MnF2 [P4/nbm]; LDA; CBM effective mass 0.49 mₑ
CsKGe2P2 [P3m1]; r²SCAN; CBM effective mass 0.45 mₑ
germanium(IV) sulfide [P42/nmc], at 1 GPa; mTASK; CBM effective mass 0.30 mₑ
BaAg2SiS3Se [Cmm2]; vdW-DF-C09; CBM effective mass 0.20 mₑ
InGaP2 [P3m1], +1.5% biaxial strain in the (0001) plane; AM05; CBM effective mass 0.08 mₑ; vs experiment: InGaP2 (alloy, F-43m): electron mass = 0.092 m_e (film, optically detected cyclotron resonance)
xenon [Fm-3m]; HISS; CBM effective mass 0.45 mₑ
Hf2SnS5Se [P3m1], -1.5% biaxial strain in the (0001) plane; TASK; CBM effective mass 0.51 mₑ
C14H8Se2 [P21/c], +2% biaxial strain in the (100) plane; LDA; CBM effective mass 2.26 mₑ
SrCaPd2O6 [Amm2], -2.4% uniaxial strain along [010]; LDA (remark: doubtful); CBM effective mass 1.51 mₑ
Cs3RbOCl2 [Immm]; PBEsol; CBM effective mass 0.42 mₑ
C6H2F4O2 [P21/c], +2% biaxial strain in the (010) plane; rVV10; CBM effective mass 0.62 mₑ
Ca2Sr2SiGe [P-4m2]; vdW-DF-C09 (remark: doubtful); CBM effective mass 0.78 mₑ
silver(I) selenide [Pn-3m]; AM05; CBM effective mass 0.26 mₑ; vs experiment: Ag2Se (P212121): electron mass = 0.12 m_e
Ca4SbBr5 [C2/m], -1.5% uniaxial strain along [010]; r²SCAN; CBM effective mass 0.47 mₑ
C2H4N2S2 [P21/c], at 3 GPa; rVV10 (remark: doubtful); CBM effective mass 1.63 mₑ
Zn4AlGaO7 [P63/mmc], +3% biaxial strain in the (0001) plane, other dimensions held; r²SCAN; CBM effective mass 0.23 mₑ
Hg3ZnSTe3 [R3m]; r²SCAN (remark: doubtful: the gap is so narrow that the bands may be inverted); CBM effective mass 0.04 mₑ
Sr2CdZnO2S2 [P3m1]; HSE06; CBM effective mass 0.27 mₑ
Hf3TiO8 [R-3m]; PBEsol; CBM effective mass 2.31 mₑ
rhombohedral sodium azide; HSEsol; CBM effective mass 1.35 mₑ
indium(II) sulfide [Pnnm]; PBEsol (remark: doubtful: it relaxed to a cell whose proportions differ from the given one's by over 8%); CBM effective mass 0.24 mₑ; vs experiment: electron mass = 0.4 m_e (orthorhombic)
In2Al3As4Bi [I-4m2]; r²SCAN; CBM effective mass 0.06 mₑ
Y2ScTiO6 [R-3]; mBJ; CBM effective mass 1.95 mₑ
MgCd5Se6 [C222]; r²SCAN; CBM effective mass 0.12 mₑ
Ba3ZnAs2O [P4/mmm]; GLLB-SC; CBM effective mass 0.48 mₑ
ordered SrS0.25Se0.75 [P4/mmm]; r²SCAN-L (remark: doubtful); CBM effective mass 0.42 mₑ
sulfur(IV) oxide [Aea2], +2% uniaxial strain along [010]; r²SCAN+D3(BJ); CBM effective mass 2.47 mₑ
Cs4HClBr2 [P2/m]; PBEsol (remark: doubtful); CBM effective mass 0.73 mₑ
CaZn2O3 [Immm]; PBEsol; CBM effective mass 0.28 mₑ
arsenic monoselenide [P21/c], at 2 GPa; r²SCAN+D3(BJ); CBM effective mass 0.52 mₑ
C4H5BrN2O [P-1], -3% biaxial strain in the (001) plane, other dimensions held; rVV10 (remark: doubtful); CBM effective mass 3.16 mₑ
carbon diselenide [P42/mnm], at 2 GPa; r²SCAN (remark: doubtful); CBM effective mass 0.78 mₑ